Computed values

With r2SCAN, we obtain for CaPb2TeO6 in No. 12 an energy of formation of -1.72 eV per atom.
With PBEsol, we obtain for Nb6PtAl in Pm-3 (remark: without LO-TO splitting) a top optical phonon of 299 cm⁻¹.
With PET-OMat-S (machine-learned potential), we obtain for Pt9MgAl2 in No. 164 a bulk modulus of 194 GPa.
With LDA, we obtain for Mg4Cu4As3P in I4mm a density of states within about 0.4 eV of the Fermi level of 0.079 states/eV per atom.
Calculations on Ta2Mn3Be in R-3m with HSE06 (remark: without LO-TO splitting) yield a top optical phonon of 611 cm⁻¹.
Calculations on Ca2MgN2 in No. 12 with MACE-MPA-0 (machine-learned potential) yield a volume of 17.4 Å³ per atom.
Experimentally, unstrained Cu3Sn (Pmmn) has a volume of 14.05 Å³/atom (diffraction). With MACE-MPA-0 (machine-learned potential), we obtain for epsilon-Cu3Sn in No. 59 (ε_biax = -2.4% in the (010) plane) a volume of 14.2 Å³ per atom.
Calculations on CaGeIn4O8 in No. 160 with PBEsol yield a lowest optical phonon at the zone centre (negative if imaginary) of 88.80 cm⁻¹, a mean electronic relative permittivity of 5.308 and a long-wavelength refractive index (mean over directions) of 2.304.
In experiments on SiS2 (bulk chain structure of edge-sharing tetrahedra, Ibam), the highest zone-centre phonon is 630 cm⁻¹ (Raman). Calculations on CdI2-type silicon disulfide with vdW-DF-cx (remark: without LO-TO splitting) yield a top optical phonon of 566 cm⁻¹.
With LDA, we obtain for hexagonal niobium diboride a density of states within about 0.4 eV of the Fermi level of 0.344 states/eV per atom.
With PET-OMAD-S (machine-learned potential), we obtain for Zn4SSe2Te in No. 121 a lowest optical phonon at the zone centre (negative if imaginary) of 63.05 cm⁻¹.
Calculations on Sc2O in No. 164 with r2SCAN yield a resistivity times mean free path, ρλ (in the basal plane) of 11.57 10⁻¹⁶ Ω m² and a resistivity times mean free path, ρλ (along c) of 12.45 10⁻¹⁶ Ω m².
Calculations on scheelite lutetium niobate with mBEEF yield a hole mass (harmonic mean over directions) of 2.150 m_e.
Calculations on Y2RuPtZn in Imm2 with optB88-vdW (remark: doubtful: it includes the strain energy of another functional's geometry) yield an energy of formation of -0.79 eV per atom.
Calculations on In5Ga2P5As2 in No. 160 (under 2 GPa pressure) with r2SCAN yield a lowest optical phonon at the zone centre (negative if imaginary) of 30.51 cm⁻¹.
With SevenNet-l3i5 (machine-learned potential), we obtain for Ni5Pd in No. 155 a bulk modulus of 199 GPa.
Calculations on Pd9In2Sn in No. 164 with HISS yield a density of states within about 0.4 eV of the Fermi level of 0.353 states/eV per atom, a shear modulus (Hill average) of 49.59 GPa, a Young's modulus (Hill average) of 134.8 GPa, a highest zone-centre vibration of the computed cell of 201.1 cm⁻¹, a Poisson's ratio (Hill average) of 0.360 and a longitudinal speed of sound in a polycrystal of 4.464 km/s.
With OFR2, we obtain for Sr4AsP in Cmcm a volume of 31.0 Å³ per atom.
Calculations on Hf4IrAu in No. 123 (+3% [001] uniaxial strain, lateral dimensions fixed) with HSE06 (remark: without LO-TO splitting) yield a top optical phonon of 178 cm⁻¹.
With r2SCAN, we obtain for IrPt4 in No. 87 (remark: without LO-TO splitting) a top optical phonon of 175 cm⁻¹.
Calculations on GaAlNP in R3m (-1% biaxial strain in the (0001) plane) with TM yield a calculated band gap of 0.00 eV.
Calculations on HfSnS2Te2 in P3m1 with HSE12s yield a calculated band gap of 0.00 eV.
Calculations on CaPdBi in No. 216 with r2SCAN yield a volume of 25.7 Å³ per atom.
With LDA, we obtain for K3LuBr6 in No. 12 (fixed K3LaBr6 cell) a calculated band gap of 3.80 eV.